Q: What does DFT (r2SCAN) give for MgIn2Se4 (R-3m)?
A: The ε(0) is 10.

Task: estimate the a calculation of effective masses (r²SCAN on HSE06's structure, without spin-orbit coupling) result for Sr8Bi4Ta3SbO24 (P-1, No. 2).
Answer: r²SCAN mean hole effective mass mh* 1.25 m₀, conduction-band density of states effective mass 0.52 m₀, smallest principal value of the conduction-band effective mass tensor 0.41 m₀, electron effective mass in the heaviest direction 0.65 m₀, vertical energy gap from the conduction band edge to the next band up 0.71 eV and density of states effective mass of holes mdh 2.11 m₀

Q: What does r²SCAN, from the Fermi surface give for La2C2H (C2/c, No. 15)?
A: The mean plasma frequency is 2.27 eV.

Experiment gives BaH2 (Pnma) a volume of 18.54 Å³/atom (diffraction).
Q: What does DFT (r2SCAN) give for hexagonal barium hydride?
A: The average volume per atom is 17 A^3/atom.

Q: What does r²SCAN+rVV10 give for K5Ti3O6F5 (P21/m)?
A: The average volume per atom is 14 A^3/atom.

Q: What does r²SCAN, without spin-orbit coupling give for Ca3SbN (P6_3/mmc, No. 194)?
A: The electron effective mass m* is 0.46 m₀.

Q: What does DFT (r2SCAN) give for AlGe4Si5 (I-4, No. 82) (ISPIN = 1)?
A: The average volume per atom is 22 A^3/atom.

Task: estimate the Boltzmann equation in PET-MAD, on a structure that the potential relaxed and DFT didn't result for calcium thioaluminate (CaAl2S4) (I422, No. 97) (temperature: 300).
Answer: directionally averaged lattice contribution to the thermal conductivity at 300 K (MLFF + BTE) 2.47 W/(m K), MLIP-BTE lattice thermal conductivity κL in the best-conducting direction at 300 K 5.16 W/(m K), κL along the lowest-κ direction at 300 K (MLIP, BTE) 1.12 W/(m K), MLIP-based Boltzmann-transport lattice thermal conductivity anisotropy (highest/lowest direction) at 300 K 4.58, average isotopically pure lattice thermal conductivity at 300 K (BTE, machine-learning potential) 2.48 W/(m K) and average fractional linewidth Γ/ω at T = 300 K from the phonon BTE with an ML potential 3.5 %

Task: estimate the the Wannier-Mott model (on r²SCAN's masses and permittivity) result for K2PtTe2 (Immm).
Answer: Wannier-Mott exciton radius 6.6 Å and exciton binding energy in the hydrogenic Wannier model 0.181 eV

Task: estimate the DFT (r2SCAN) result for Ba2TlBi (Amm2).
Answer: net magnetic moment μ 0.0 μB/atom

Task: estimate the hybrid DFT (HSE06) result for Ra2ZnF6 (Fm-3m, No. 225).
Answer: average volume per atom 16 A^3/atom

Task: estimate the DFT (r2SCAN) result for AuAlBr4 (P-42c, No. 112).
Answer: ρ 4.56 g cm⁻³, energy above the convex hull of competing phases 62 meV/atom and atomization energy per atom 2.89 eV atom⁻¹

Q: What does DFT (r2SCAN) give for Mg2InB3 (R-3m, No. 166)?
A: The calculated band-gap energy is 0.0 eV.

Task: estimate the a learned potential, harmonic, on a structure that the potential relaxed and DFT didn't result for zinc phosphorus triselenide (Zn2P2Se6) (R-3, No. 148).
Answer: lowest zone-center optical phonon frequency (MLIP, imaginary shown as negative) 45 1/cm, highest Γ-point phonon frequency without LO-TO splitting (machine-learning potential) 505 1/cm, lowest phonon frequency at cell-doubling wavevectors from a machine-learning potential (negative if imaginary) 24 1/cm, imaginary soft-mode frequency from an ML potential (most negative value, 0 if none) 0 1/cm, upper limit of the phonon spectrum predicted by an ML potential 507 1/cm and mean phonon frequency ⟨ω⟩ (MLIP) 185 1/cm

Task: estimate the hybrid DFT (HSE06) result for tetragonal LiYO2 (I4_1/amd, No. 141).
Answer: calculated min. direct gap 6.08 eV

Q: What does DFT (r2SCAN) give for Bi2Pd2Te5 (P-3m1, No. 164)?
A: The solar-weighted absorptance of a planar surface is 19 %, the localised surface plasmon Q factor (−ε1/ε2) for 532 nm light is 1.59, the 532 nm reflectivity is 79 % and the T_vis (daylight, 10 nm thick film) is 20 %.

Q: What does hybrid DFT (HSE06) give for Ba2CdAs2 (Cmc2_1, No. 36)?
A: The net magnetic moment μ is 0.0 μB/atom.

Task: estimate the PBEsol, with the gap widened to HSE06's result for zinc-blende ZnS.
Answer: electronic dielectric constant with a scissor shift to the HSE06 band gap 5.2 and static dielectric constant with the band gap corrected to the HSE06 value 8.4

Q: What does r²SCAN+rVV10 give for KI2O5F (Pc, No. 7)?
A: The ρ is 4.02 g cm⁻³ and the atomization energy per atom is 3.02 eV atom⁻¹.

Task: estimate the rev-vdW-DF2 result for KAsS2 (Cc).
Answer: average volume per atom 29 A^3/atom

Task: estimate the r²SCAN+rVV10 result for AgGe2SbTe4 (R-3m, No. 166).
Answer: average volume per atom 27 A^3/atom

Q: What does DFT (r2SCAN) give for Ba2HfZrO6 (P4/mmm)?
A: The ε(0) is 45.

Measurements on SrO (Fm-3m) find a smallest direct gap of 5.79 eV (NaCl type, single crystal, 2 K, direct gap at X point).
Task: estimate the evGW0 from PBE result for rock-salt strontium oxide (Fm-3m, No. 225).
Answer: minimum vertical QP gap in eigenvalue-only self-consistent GW with fixed W (evGW0) 5.88 eV

Q: What does r²SCAN+rVV10 give for LiSc(SO4)2 (P-4, No. 81) (remark: without LO-TO splitting)?
A: The maximum zone-center phonon frequency (no LO-TO splitting) is 1293 1/cm.

Q: What does r²SCAN+rVV10 give for SrCrF8 (P2/m, No. 10)?
A: The net magnetic moment μ is 0.1 μB/atom.

Q: What does DFT (PBEsol) give for YPt2Al2 (I4/mmm) (wavelength: 633, thickness: 10)?
A: The minimum plasma frequency over polarization directions is 5.16 eV, the intermediate principal plasma energy normalized to the largest is 1, the 633 nm reflectivity is 68 %, the localised surface plasmon Q factor (−ε1/ε2) for 633 nm light is 0.97, the L* colour parameter is 82 and the redness (a*) is -1.

Task: estimate the DFT (r2SCAN) result for hexagonal ErGaO3.
Answer: shear modulus μ 85 GPa and tensile modulus 222 GPa

Q: What does DFT (r2SCAN) give for CsPd5BiS2 (P4/mmm)?
A: The ρ is 8.28 g cm⁻³, the energy above the convex hull of competing phases is 43 meV/atom, the atomization energy per atom is 3.78 eV atom⁻¹ and the DOS(EF) is 0.34 per eV per atom.

Q: What does DFT (r2SCAN) give for Hg3Ge2O5 (C2, No. 5)?
A: The calculated Kane energy parameter of the lowest vertical band-to-band transition is 3.16 eV.

Task: estimate the DFT (PBEsol) result for CaB3C3 (P-62m).
Answer: net magnetic moment μ 0.0 μB/atom

Q: What does DFT (r2SCAN) give for SrPtIn4 (Cmcm, No. 63)?
A: The spectral bandwidth of optical hyperbolicity is 0.00 eV, the C* value in CIELAB colour space is 4, the L* colour parameter is 85, the redness (a*) is 1, the CIE b* is 4 and the minimum plasma frequency over polarization directions is 3.89 eV.

Q: What does r²SCAN+rVV10 give for K2NaCl3 (P-3m1, No. 164)?
A: The average volume per atom is 27 A^3/atom.